Task: estimate the HSE06 hybrid DFT result for the magnesium tantalum oxide Mg4Ta2O9 (space group P63/m, #176).
Answer: calculated band gap Eg 5.96 eV

Task: estimate the SevenNet-0 (machine-learned potential) result for B5PAsSb3 (space group R3m, #160).
Answer: bulk elastic modulus 127 GPa

Task: estimate the DFT (PBEsol) result for Sr6Ca2N4Se (space group R3m) (+1.6% biaxial strain in the (0001) plane) (remark: without LO-TO splitting).
Answer: ω_max(Γ) 416 cm⁻¹

Task: estimate the DFT-LDA result for ordered Ti0.5Hf0.5WN2 (space group Pmm2, #25) (remark: doubtful: it includes the strain energy of another functional's geometry).
Answer: formation energy from the elements -1.56 eV atom⁻¹

Q: What does DFT (PBEsol) give for the strontium magnesium nitride SrMg2N2 (space group P-3m1, #164) (+1.5% uniaxial strain along [1-100])?
A: The volume per atom is 14.3 Å³ per atom.

Q: What does DFT (PBEsol) give for HfSi4C5 (space group Cm, #8)?
A: The formation energy from the elements is 0.52 eV atom⁻¹.

Task: estimate the DFT-LDA result for HfV3S3Se5 (space group P3m1, #156) (on the lattice of HfSn3S3Se5).
Answer: magnetization M 0.28 μB per atom

Task: estimate the r2SCAN meta-GGA result for Cs2PtF4Cl2 (space group I4/mmm, #139) (+1% uniaxial strain along [001]).
Answer: calculated band gap Eg 2.39 eV

Q: What does HSE06 hybrid DFT give for ZnSb2 (space group Pna21)?
A: The cell parameter a is 10.64 angstrom, the unit-cell parameter b is 5.959 angstrom, the c is 5.964 angstrom, the ρ_calc is 5.427 g/cm³, the nearest-neighbor distance averaged over all atoms is 2.657 angstrom and the mean bond length at the Zn site for 4-fold coordination is 2.672 angstrom.

In experiments on unstrained ScB2 (P6/mmm), the volume is 10.08 Å³/atom (diffraction).
Q: What does SevenNet-0 (machine-learned potential) give for AlB2-type scandium diboride (+3% uniaxial strain along [0001])?
A: The volume per atom is 10.2 Å³ per atom.

Q: What does vdW-DF2 give for K2NbSbO6 (space group Fm-3m, #225) (remark: doubtful: it includes the strain energy of another functional's geometry)?
A: The formation energy from the elements is -2.16 eV atom⁻¹.

Q: What does optB88-vdW give for the cesium rubidium gold bromide Cs2Rb2AuBr3 (space group Cmmm, #65) (remark: doubtful: it includes the strain energy of another functional's geometry)?
A: The formation energy from the elements is -1.64 eV atom⁻¹.

Task: estimate the MACE-MPA-0 (machine-learned potential) result for W5Ta4 (space group C2/m).
Answer: volume per atom 16.9 Å³ per atom

In experiments on unstrained Nb3Au (Pm-3n), the volume is 17.56 Å³/atom (diffraction).
Q: What does DFT-LDA give for A15 Nb3Au (+1% biaxial strain in the (110) plane)?
A: The volume per atom is 17.1 Å³ per atom.

Experimentally, AlN (P63mc) has a thermal conductivity of 2.5 W/(cm K) (single crystal, 300 K, grown by sublimation). Experimentally, unstrained AlN (P63mc) has a thermal conductivity of 180 W/(m K) (ceramic, sintered). Experimentally, unstrained AlN (hexagonal, P63mc) has a thermal conductivity of 285 W/(m K).
Q: What does DFT (PBEsol) give for zincblende aluminum nitride (+1.5% biaxial strain in the (001) plane)?
A: The lowest ω_opt(Γ) (< 0 if imaginary) is 629.1 cm⁻¹, the average lattice thermal conductivity at room temperature is 266.6 W m-1 K-1, the phonon thermal conductivity perpendicular to the c-axis at room temperature is 268.5 W m-1 K-1, the c-axis lattice thermal conductivity at room temperature is 262.8 W m-1 K-1 and the average lattice thermal conductivity of the isotopically pure crystal at room temperature is 267.0 W m-1 K-1.

Q: What does MACE-MPA-0+D3(BJ) (machine-learned potential) give for Zr3SeS2H3Cl3 (space group Cm)?
A: The formation energy from the elements is -1.43 eV atom⁻¹.